First-principles data

Within PBEsol, Ge5SiN8 (I-4) (+1% biaxial strain in the (001) plane) (remark: doubtful) is found to have a reciprocal of the direction-averaged inverse hole effective mass of 1.432 m0.

MgZnSSe (P3m1) (-1.2% biaxial strain in the (0001) plane) was studied in HSE06@PBE, where its calculated direct band gap equals 3.062 eV.

thortveitite-type Mg2As2O7 (C2/m) (-3% biaxial strain in the (010) plane) was studied in PBE (remark: without LO-TO splitting), where its top zone-centre optical mode equals 966 cm^-1. In the lab, unstrained Mg2As2O7 (C2/m) shows a highest zone-centre phonon of 1006 cm⁻¹ (powder, highest infrared absorption maximum).

Ruddlesden-Popper Sr2SnO4 (I4/mmm) (-0.5% biaxial strain in the (001) plane) was studied in PBEsol+D3, where its reciprocal of the direction-averaged inverse hole effective mass equals 1.311 m0.

Se (C2/m) was studied in PW91, where its volume equals 23.2 A^3/atom. Experiment gives Se (P21/c) a volume of 29.81 Å³/atom (299 K, diffraction).

rock-salt GaTe (Fm-3m) was studied in PBE+D3(BJ), where its formation energy per atom equals -0.26 eV atom⁻¹. Experimentally, GaTe (C2/m) has a formation enthalpy of -78.8 kJ/mol (298 K, calorimetry).

GaAl2Sb3 (P3m1) (+1.2% uniaxial strain along [0001]) was studied in HSE06@PBE, where its calculated energy band gap equals 0.95 eV.

L10 NiCu (-1% uniaxial strain along [110]) was studied in optB88-vdW (remark: doubtful), where its density of states within about 0.2 eV of the Fermi energy equals 1.171 states/eV per atom.

Li2SiO3 (Cmc2_1) (-1.2% biaxial strain in the (001) plane) was studied in PET-MAD-S 1.6+D3(BJ) (machine-learned potential), where its elastic strain energy equals 1.611 meV atom⁻¹ and its average in-plane stress (tensile positive) equals -2.334 GPa.

WSSe (R3m) was studied in HSE06@PBE, where its calculated energy band gap equals 1.25 eV. Experiment gives WSSe (R3m) an optical gap of 1.77 eV (film, 1 layer, 295 K, micro-photoluminescence peak).

ScTaO4 (I4_1/a) was studied in PBE (remark: doubtful: the cell is unstable against strain in DFT), where its stiffness matrix element C11 equals 284.1 GPa, its stiffness matrix element C12 equals 159.7 GPa, its stiffness matrix element C13 equals 64.20 GPa, its stiffness matrix element C33 equals 212.8 GPa and its stiffness matrix element C44 equals 1.53 GPa.

Within PBEsol, Y2InAlN4 (P2/m) (remark: doubtful) is found to have an electron band mass of 0.41 m0.